Calculated properties

crystal; symmetry; case; theory; remark; result; observed
rhombohedral Ge4S3SnTe2; R3m; +1.6% (0001) biaxial strain; r2SCAN; -; "energy relative to the unstrained cell 3.243 meV/atom; mean in-plane stress, positive in tension 1.319 GPa"; -
In4SiS3; P2/c; -; HISS+SOC; doubtful: it includes the strain energy of another functional's geometry; energy relative to the I4/mmm order 1.970 meV/atom; -
hexagonal O11SrTa4; P6322; +2% strain applied along the [1-100] axis; r2SCAN; -; mean electron effective mass 2.32 m_e; -
orthorhombic Br2O4Pb2SnTe; Amm2; +1.2% (100) biaxial strain; HSE06; -; "lattice constant a 5.521 Å; lattice constant b 5.742 Å; lattice constant c 13.16 Å; density 7.041 g/cm³; mean distance to the nearest neighbour 2.382 Å; shortest distance from Te to its first shell of neighbours 1.994 Å"; -
tetragonal AgCu5P; P4/mmm; shear strain of +2.25% between the [110] and [001] directions; PBEsol; -; "density of states within about 0.2 eV of the Fermi level 0.339 states/eV per atom; energy relative to the unstrained cell 0.819 meV/atom; shear stress 0.995 GPa"; -
monoclinic BiGeScSe2Y3; Pm; -; MS-PBEl; doubtful: it includes the strain energy of another functional's geometry; formation energy -1.36 eV/atom; -
tetragonal Al6Co3PtRu2; P4/mmm; -; PBEsol; -; bulk modulus 200 GPa; -
tetragonal AgC2Rb; P42/mmc; -; r2SCAN; -; calculated smallest direct gap 2.838 eV; -
trigonal Al2B2NP3; P3m1; -; RPA@r2SCAN; -; formation energy -0.56 eV/atom; -
MgPd5Ga2; I4/mmm; -; r2SCAN; -; "elastic constant C33 175.2 GPa; elastic constant C44 75.08 GPa; Poisson's ratio (Hill average) 0.346; longitudinal speed of sound in a polycrystal 4.693 km/s; transverse speed of sound in a polycrystal 2.274 km/s; elastic Debye temperature 309.6 K"; -
tetragonal GeSi6SnSr4Zn8; I-42m; -; r2SCAN; -; volume 19.9 Å³/atom; -
trigonal CoIn2Ni; P3m1; constrained to the AgNiIn2 lattice; PBEsol; -; net magnetic moment 0.50 μB/atom; -
MoPt3Cu2; P4/mmm; +1% biaxial strain in the (001) plane; vdW-DF-C09; -; density of states within about 0.2 eV of the Fermi level 0.622 states/eV per atom; -
trigonal AgCu2Ir3; P3m1; -; mBEEF; doubtful: it includes the strain energy of another functional's geometry; formation energy 0.20 eV/atom; -
trigonal Bi3Sb2ScTe9; P3m1; -; r2SCAN+D3(BJ); -; volume 33.4 Å³/atom; -
tetragonal Ga2Y3Zn; I4/mmm; I4/mmm-ordered, unlike-pair fraction 56%; PBEsol; -; "density of states within about 0.4 eV of the Fermi level 0.593 states/eV per atom; energy relative to the P4/mmm order -4.972 meV/atom"; -
α-GeTe; R3m; -; HSE06; -; volume 27.4 Å³/atom; GeTe (Fm-3m): volume 27.16 Å³/atom (diffraction)
LiFePb2O6; I4/m; -; PBEsol; -; net magnetic moment 0.16 μB/atom; -
rhombohedral Pb4Se3SnTe2; R3m; -0.75% (11-20) biaxial strain; r2SCAN; -; volume 30.8 Å³/atom; -
cubic Pt (platinum); Fm-3m; -2.4% strain applied along the [001] axis; MN15-L; -; "density of states within about 0.2 eV of the Fermi level 1.713 states/eV per atom; mean Fermi velocity 4.250 10⁵ m/s"; -
orthorhombic CdKMg3P3; Pmm2; -; PET-OMat-S (machine-learned potential); -; lowest optical phonon at the zone centre (negative if imaginary) 33.65 cm⁻¹; -
Ti7Sb; I4/mmm; -; PET-MAD-S 1.6 (machine-learned potential); -; formation energy -0.19 eV/atom; -
CO14; R-3m; -; HSE06+D3; doubtful: two programs disagree under rVV10; volume 13.6 Å³/atom; -
Hf3RhCo2Al3; P-62m; -; HSE06; doubtful: it relaxed to a cell whose proportions differ from the given one's by over 8%; density of states within about 0.2 eV of the Fermi level 0.183 states/eV per atom; -
Be2ZnS2Se; Cmc21; -; PBEsol; -; calculated smallest direct gap 3.349 eV; -
rhombohedral BaC2MgN4; R-3m; -; mBEEF; doubtful; hole mass (harmonic mean over directions) 1.129 m_e; -
trigonal CdCoCsH6; P312; pressure: 12 GPa; MN12-L; -; hole mass (harmonic mean over directions) 1.557 m_e; -
rhombohedral AlAs3Ga3Sb; R3m; -; LDA; doubtful: it includes the strain energy of another functional's geometry; formation energy -0.29 eV/atom; -
orthorhombic AgAuIn4; Ama2; -; r2SCAN; doubtful; density of states within about 0.4 eV of the Fermi level 0.324 states/eV per atom; -
orthorhombic Cu6MnNi5; Immm; -; PBEsol; -; volume 11.0 Å³/atom; -
hexagonal KNaPRb; P63mc; -; r2SCAN; -; "hole mass (harmonic mean over directions) 1.118 m_e; median energy of the optical transitions 3.391 eV"; -
InGa3Al3P7; R3m; -; r2SCAN; -; "transverse speed of sound in a polycrystal 3.802 km/s; elastic Debye temperature 454.7 K"; -